DFT results

1. HCl (space group Cmc21): rev-vdW-DF2 (remark: doubtful) cell volume per atom 19 Å3/atom; vs lab value: volume = 19.77 Å³/atom (diffraction)
2. Al₃B₅N₈ (space group C2): HSE06@PBE calculated E_g^dir 4.354 eV
3. CuZnO₂ (space group P3m1): MACE-MPA-0 (machine-learned potential) lowest ω_opt(Γ) (< 0 if imaginary) 35.57 cm⁻¹
4. MgZn5O6 (space group Cm), -0.75% biaxial strain in the (001) plane: rigid-ion Morse (force field) strain energy E_s 0.697 meV/atom, mean in-plane normal stress in the tension-positive convention -1.276 GPa
5. BiScO₃ (bismuth scandate) (space group R3c), biaxially strained by -0.5% in the (0001) plane: DFT (PBE) cell volume per atom 14 Å3/atom; vs lab value: unstrained BiScO3 (C2): volume = 13.73 Å³/atom (diffraction)
6. AgNbOH3 (space group P-1): DFT (PBE) theoretical density 5.136 g/cm³, mean nearest-neighbour (NN) spacing 1.872 Å, lattice constant a 4.885 Å, b lattice parameter 5.165 Å, cell length c 6.296 Å, Ag-site bond length averaged over the 4 nearest neighbours 1.898 Å
7. Ge₂SSe (space group P2₁/m), -1.6% [100] uniaxial strain: DFT (PBEsol) effective mass of electrons 0.24 mₑ
8. smithsonite (ZnCO3) (space group R-3c), at 10 GPa: r2SCAN meta-GGA hole effective mass (harmonic mean over directions) 1.614 mₑ
9. InScO₃ (space group R3c): MACE-MPA-0 (machine-learned potential) stiffness matrix element C44 70.87 GPa
10. CaSnO2 (space group P4mm): mBJ (remark: doubtful: the gap is so narrow that the bands may be crossed or inverted) calculated electronic band gap 0.1 eV
11. Zr₃Fe₄Sb₂ (space group P-62m), under an applied pressure of 6 GPa: DFT (PBE) density of states within about 0.2 eV of the Fermi energy 0.773 states/eV per atom
12. Ge2N2O (space group Cmc21), -1% uniaxial strain along [001]: DFT (PBEsol) effective mass of electrons 0.32 mₑ